Computed values

[r2SCAN meta-GGA] orthorhombic platinum monogermanide: volume = 16.4 Å³/atom; vs lab value: volume 16.08 Å³/atom (diffraction)
[r2SCAN meta-GGA] YCo2Cu (space group R-3m, No. 166): volume = 14.9 Å³/atom
[r²SCAN+rVV10] LuMgTiH7 (space group C2221): volume = 8.1 Å³/atom
[r²SCAN+rVV10] PdIn2SiSe6 (space group P-1, No. 2): volume = 25.5 Å³/atom
[r²SCAN+U] La2CuTcO6 (space group P21/c, No. 14): volume = 12.7 Å³/atom
[r²SCAN+rVV10] InZrSbO6 (space group P-31c): volume = 12.2 Å³/atom
[r2SCAN meta-GGA] Ru7C (space group P-6m2, No. 187): volume = 12.6 Å³/atom
[r²SCAN+rVV10] In2SbSe5 (space group P2/c): volume = 27.1 Å³/atom
[r²SCAN+rVV10] Ca2SnS4 (space group Fdd2, No. 43): volume = 23.2 Å³/atom
[r2SCAN meta-GGA] barium monoferrite (BaFe2S4) (space group I4/m): volume = 23.0 Å³/atom
[r²SCAN+rVV10] Cs10Nb2Pb5Sn4S8 (space group Cm, No. 8): volume = 42.5 Å³/atom
[r2SCAN meta-GGA] WGaSi (space group P4/nmm, No. 129): volume = 14.3 Å³/atom
[r²SCAN+rVV10] Mn5AgAs2 (space group Amm2): volume = 15.7 Å³/atom
[r²SCAN+U] FeF5 (space group I41md, No. 109): volume = 12.2 Å³/atom
[DFT (PBEsol)] TiOs3O8 (space group P2, No. 3): volume = 10.2 Å³/atom
[r2SCAN meta-GGA] LaAg2InO4 (space group P-3, No. 147), no spin: volume = 16.3 Å³/atom
[r²SCAN+U] Ni2MoO6 (space group Pbcn, No. 60): volume = 9.8 Å³/atom
[r²SCAN+rVV10] AlNbMoO7 (space group P21/m, No. 11): volume = 11.8 Å³/atom
[r2SCAN meta-GGA] Mo3N4 (space group P21/c): volume = 10.8 Å³/atom
[r2SCAN meta-GGA] Sc2MoO6 (space group Pbcn, No. 60), no spin: volume = 11.5 Å³/atom
[r²SCAN+rVV10] Ba3SbAs (space group Pnma, No. 62): volume = 43.8 Å³/atom
[r2SCAN meta-GGA] In2GeO2 (space group P21, No. 4): volume = 20.7 Å³/atom
[r²SCAN+rVV10] SrB2O3(OH)2 (space group P21, No. 4), no spin: volume = 8.6 Å³/atom
[r²SCAN+rVV10] Sn2IrO6 (space group P42/mnm): volume = 11.6 Å³/atom